First-principles data

crystal & space group & case & method & remark & result & experiment \\
\hline
ordered PdPtSi0.5Ge1.5 & Pm, No. 6 & - & MACE-MPA-0 (machine-learned potential) & - & formation enthalpy -0.50 eV atom⁻¹ & - \\
chalcopyrite AgInSe2 & I-42d, No. 122 & neutral selenium-on-silver antisite defect (SeAg), 32-atom cell & DFT (r2SCAN) & - & mean outward relaxation of the nearest neighbours around the defect 0.081 Å; displacement d_max of the most displaced host atom 0.792 Å & - \\
intermetallic CoCuAl2 & Cmmm, No. 65 & (010) face, 9.8 Å film & DFT (r2SCAN) & - & density of electronic states g(E) within roughly 0.2 eV on either side of the Fermi level 0.720 states/eV per atom & - \\
ThSiO4 & I41/amd & - & DFT (r2SCAN) & - & bulk modulus 177 GPa & - \\
SrZn2AsSb & P3m1 & (11-20) surface, 6.5 Å film & MACE-MPA-0 (machine-learned potential) & - & E_surf 0.51 J/m2 & - \\
BaHfO6PbSn & I-4, No. 82 & - & optB86b-vdW & doubtful: it includes the strain energy of another functional's geometry & enthalpy of mixing ΔH_mix from the I-42m end members BaPbHf2O6 and BaPbSn2O6 -18.05 meV per atom & - \\
SSeV & P3m1, No. 156 & 2D sheet, 1 layer & PET-OMat-S (machine-learned potential) & doubtful: it includes the strain energy of another functional's geometry & formation enthalpy -0.78 eV atom⁻¹ & - \\
Ga5PAs4 & R3m & (11-20) surface, 8.1 Å film & hybrid DFT (HSE06) & - & IP 5.46 eV & - \\
β-Ge2Mo & - & - & DFT (PBE) & - & cell length a 3.334 Å; c lattice constant 8.284 Å & a = 3.31 Å (MoSi2 type, high-temperature phase) \\
ordered W0.8Mo0.2 & Fmmm, No. 69 & (010) face, 6.7 Å film & DFT (r2SCAN) & - & density of electronic states g(E) within roughly 0.2 eV on either side of the Fermi level 0.850 states/eV per atom & - \\
ordered Si1.5Ge0.5C & I-4m2, No. 119 & (100) face, 8.2 Å film & PBE+D3(BJ) & doubtful: it includes the strain energy of another functional's geometry & E_surf 1.53 J/m2 & - \\
CsI (cesium iodide) & Fm-3m, No. 225 & (001) face, 7.8 Å film & DFT (PBE) & - & E_surf 0.09 J/m2 & - \\
PbC2O4 & P-1 & - & rev-vdW-DF2 & - & me* 1.81 m0 & - \\
C3Pb3Si2 & - & neutral vacant carbon site (VC) (site 1 of 3) in a sheet, 32-atom cell, from the pure elements & DFT (PBE) & - & E_form -1.90 eV & - \\
NbAs (niobium arsenide) & I4_1md, No. 109 & (100) face, 3.4 Å film & PET-OMat-S (machine-learned potential) & doubtful: the cells may differ in a second way, such as a distortion that only some of them made, so their differences needn't come from the stated change & E_surf 1.70 J/m2 & - \\
ordered Hf0.5Zr0.5NbO4 & I-42m, No. 121 & - & DFT (PBEsol) & - & cell length a 5.021 Å; c lattice constant 10.10 Å & - \\
beta-quartz GeO2 & - & - & DFT (PBEsol) & - & mass density 3.522 g/cm3; mean NN distance 1.738 Å; cell length a 5.382 Å; c lattice constant 5.899 Å; mean bond length at the Ge site for 4-fold coordination 1.738 Å & GeO2 (amorphous): density 3.63 g/cm³ (290 K) \\
TaNbO5 (tantalum niobium oxide) & Cm, No. 8 & (010) face, 9.6 Å film & PBE0@PBE & - & IP 7.80 eV & - \\
intermetallic AuCuSn2 & P-3m1, No. 164 & (11-20) face, 8.5 Å film & PET-OMAD-S (machine-learned potential) & - & E_surf 0.86 J/m2 & - \\
Cd2HgSeTe2 & P3m1, No. 156 & (11-20) face, 6.7 Å film & DFT (PBEsol) & - & computed bandgap 1.21 eV & - \\
intermetallic InBi & P4/nmm, No. 129 & (100) face, 12.4 Å film & PET-OMat-S (machine-learned potential) & - & E_surf 0.30 J/m2 & - \\
ZnTe (zinc telluride) & F-43m, No. 216 & (110) face, 13.0 Å film & DFT (PBE) & - & IP 5.11 eV & ionisation energy 5.76 eV ((110) face) \\
intermetallic AuGa & - & film with its surfaces parallel to the (001) planes, about 13 Å thick & RPBE & - & density of electronic states g(E) within roughly 0.2 eV on either side of the Fermi level 0.358 states/eV per atom & - \\
InGaS2 & R3m & sheet, 1 layer & PBE+D3(BJ) & - & computed minimum direct band gap 2.121 eV & - \\
galena (PbS) & Fm-3m, No. 225 & (001) face, 8.9 Å film & DFT (PBEsol) & - & mean NN distance 2.856 Å; film thickness measured between the outermost atomic centers 5.741 Å; minimum interatomic distance 2.842 Å & - \\
anatase-type O2Zr & I4_1/amd, No. 141 & (110) face, 5.6 Å film & DFT (PBE) & - & EA 2.66 eV & O2Zr (phase not stated): electron affinity 2.07 eV \\
AsBr2RbSn2 & P-6m2, No. 187 & sulfur-on-bromine substitution (SBr), 1 in 8 & DFT (PBEsol) & doubtful & substitutional energy 0.96 eV & - \\
InGa2P2As & Imm2 & (100) surface, 4.0 Å film & DFT (PBE) & - & IP 5.37 eV & - \\
BaCa2F6 (barium calcium fluoride) & Immm, No. 71 & (010) face, 8.7 Å film & DFT (PBE) & - & IP 7.13 eV & - \\
Sr2AgAuBi2 & P-6m2 & (11-20) surface, 4.9 Å film & PBE+D3(BJ) & doubtful: it includes the strain energy of another functional's geometry & E_surf 0.81 J/m2 & - \\
cubic AsGa & - & (110) face, 16.3 Å film & DFT (PBEsol) & doubtful: it includes the strain energy of another functional's geometry & E_surf 0.73 J/m2 & surface energy 0.73 J/m² (single crystal, (110) face, indentation bend fracture) \\
Hf2VS6 (hafnium vanadium sulfide) & C2/m, No. 12 & 2D sheet, 2 layers & PBE+D3(BJ) & - & cleavage energy 0.45 J/m2 & - \\